DFT results

Compound; Symmetry; Method; Cell volume per atom [Å^3/atom]; experiment
Li2PdGe; F-43m; r²SCAN+rVV10; 13.5; -
cubic Ta₅Re₃; Im3̄m; DFT (r2SCAN); 16.5; -
monoclinic Y₂Zr₃Si₄; P2₁/c; DFT (r2SCAN); 20.2; -
orthorhombic TaI₂Br₂; Immm; HSE06+D3; 30.9; -
RuSn2; I4/mcm; r²SCAN+rVV10; 19.4; volume 19.37 Å³/atom (diffraction)
orthorhombic Mg₂CdSeS₂; Cmc2₁; DFT (r2SCAN); 24.6; -
rhombohedral ScNbPd₂Sn₂; R3m; DFT (r2SCAN); 20.6; -
Na2Ti12O25; P1; hybrid DFT (HSE06); 12.3; -
rhombohedral ScZr₄Se₈; R3̄m; DFT (r2SCAN); 24.1; -
orthorhombic HoAlO₃; -; DFT (r2SCAN); 10.1; volume 10.16 Å³/atom (diffraction)
orthorhombic Pd₅Au₃; C222; DFT (r2SCAN); 15.9; -
tetragonal Rb₃PtO₄; I4/mmm; DFT (r2SCAN); 20.1; -
monoclinic BaMg₃TiN₄; Cm; DFT (r2SCAN); 13.9; -
Hf3CuSi3; C2/m; DFT (r2SCAN); 16.1; -
monoclinic Pd₆Ag₃Sb; P2₁/m; DFT (r2SCAN); 16.3; -
MgTi3N4; Cmmm; DFT (r2SCAN); 9.5; -
cubic Ca₃Pt₄Cd₈; Fm3̄m; DFT (r2SCAN); 20.7; volume 20.55 Å³/atom (293 K, diffraction)
Sb8Se3; R-3m; r²SCAN+D4; 29.4; -
ScHf2Sb; P42/mmc; DFT-PBEsol; 21.1; -
EuCd2I6; R-3m; r²SCAN+rVV10; 38.3; -
tetragonal Ti₂Ni₂In; P4₂/mnm; DFT (r2SCAN); 14.7; -
tetragonal GdAgBi₂; P4/nmm; r²SCAN+rVV10; 26.2; -
LiBaSbS3; Pbam; DFT (r2SCAN); 26.7; volume 25.98 Å³/atom (293 K, diffraction)
trigonal HfS₂; P3̄m1; DFT (r2SCAN); 23.6; -